compound & symmetry & case & observed & theory & result \\
\hline
BaCa$_{2}$Sb$_{2}$ & P$\bar{3}$m1 & - & - & derived from diffusion Monte Carlo on cohesion (with LDA's fixed nodes, against r²SCAN+rVV10) & lowering of the cohesive energy by diffusion Monte Carlo 0.33 eV per atom \\
vacancy-ordered double perovskite Cs2MoCl6 & Fm-3m & - & volume = 29.58 Å³/atom (293 K, diffraction) & PBE & volume 33 Å³ per atom \\
B$_{2}$PdS$_{4}$ & C2/m & - & - & r²SCAN+rVV10 & magnetic moment 0.0 μB per atom \\
stannite-type CuInS$_{4}$Zn$_{2}$ & - & - & - & r²SCAN+rVV10 & magnetic moment 0.0 μB per atom \\
Au3In10 & Pm-3m & - & - & r2SCAN & magnetic moment 0.0 μB per atom \\
AgLaO$_{2}$ & R$\bar{3}$m & - & - & r²SCAN+rVV10 & magnetic moment 0.0 μB per atom \\
Fe6Zn2C & Fm-3m & - & - & r2SCAN & shear modulus 36 GPa; Young's modulus 102 GPa \\
NiO & P6$_{3}$/mmc & - & - & PBE, unrelaxed & mean altermagnetic splitting in PBE 0.010 eV; largest altermagnetic splitting in PBE 0.12 eV; largest site moment in PBE 1.36 μB \\
NaO$_{6}$Si$_{2}$Y & P2$_{1}$/c & - & - & r2SCAN & magnetic moment 0.0 μB per atom \\
BaGe$_{6}$Ir$_{2}$K & Amm2 & - & - & r2SCAN & formation energy -0.4 eV per atom \\
H$_{5}$LiMg$_{2}$Os & Cmc2$_{1}$ & - & - & r2SCAN & density 3.98 g/cm³; cohesive energy 3.07 eV/atom \\
MgPd4Be3 & P4/mmm & - & - & r2SCAN & formation energy -0.6 eV per atom \\
KO$_{3}$V & C2/c & - & KO3V (Pbcm): band gap = 3.1 eV (powder, 295 K, diffuse reflectance) & HSE06 & calculated band gap 4.3 eV \\
LiAuS & Fddd & - & volume = 18.69 Å³/atom (153 K, diffraction) & r2SCAN & volume 19 Å³ per atom \\
CeGdAu & Pnma & - & - & r2SCAN & volume 28 Å³ per atom \\
KVWBr6 & P3 & - & - & r²SCAN+U & volume 34 Å³ per atom \\
Cu$_{2}$S$_{3}$Sn & C222 & - & Cu2S3Sn (cubic, F-43m): density = 4.68 g/cm³ (experimental, not X-ray) & r²SCAN+rVV10 & density 4.80 g/cm³; energy above competing phases 26 meV/atom; cohesive energy 3.91 eV/atom \\
perovskite F$_{3}$NaZn & - & - & volume = 11.72 Å³/atom (293 K, diffraction) & r2SCAN & volume 12 Å³ per atom \\
FIOPb$_{2}$ & Cmme & - & - & r2SCAN & magnetic moment 0.0 μB per atom \\
Cs$_{2}$NaSb & P6$_{3}$/mmc & - & - & r²SCANh & volume 46 Å³ per atom \\
Be2SeS & I-42d & - & - & r²SCAN+rVV10 & volume 16 Å³ per atom \\
CsF$_{6}$TiV & Imma & element: V & - & PBEsol+U+V (U and V by linear response) & largest moment of an atom by PBEsol+U+V 2.23 μB \\
Co$_{5}$Y$_{3}$ & Cmcm & - & - & PBE & density 6.92 g/cm³; energy above competing phases 34 meV/atom; cohesive energy 4.87 eV/atom; states at Fermi level 1.02 per eV per atom \\
Be$_{5}$Cl$_{4}$O$_{12}$S$_{3}$ & P$\bar{4}$ & - & - & HSE06 & formation energy -1.8 eV per atom \\
Rb2AuSn2 & I-4 & - & - & a learned potential, on a structure that the potential relaxed and DFT didn't & volume by a learned potential, on a structure that it relaxed and DFT didn't 43.24 Å³ per atom; formation energy by a learned potential, on a structure that it relaxed and DFT didn't -0.206 eV per atom; energy above rivals by a learned potential, on a structure that it relaxed and DFT didn't 98 meV per atom \\
Fe$_{2}$KS$_{4}$ & I4/m & - & - & r²SCAN+rVV10 & magnetic moment 0.0 μB per atom \\
Ca$_{3}$O$_{9}$Tl$_{4}$ & C2/m & - & - & HSE06 & calculated band gap 1.6 eV \\
CsF$_{6}$Ni$_{2}$Rb & Fm$\bar{3}$m & - & - & HSE06 & calculated least direct gap 6.08 eV; density 5.22 g/cm³ \\
Cl$_{3}$FeK & Pnma & - & - & r²SCAN+U & formation energy -1.7 eV per atom \\
K2NiF4-type CoLaO$_{4}$Sr & I4mm & - & - & r2SCAN & formation energy -2.7 eV per atom \\
cuprite (Cu$_{2}$O) & - & - & bulk modulus = 111.96 GPa (Cu2O type, adiabatic, Hill average from single-crystal elastic constants, ultrasonic pulse) & PBE & bulk modulus 112 GPa \\
Li$_{2}$MgS$_{2}$ & P4$_{2}$/nmc & - & - & HSE06 & volume 18 Å³ per atom \\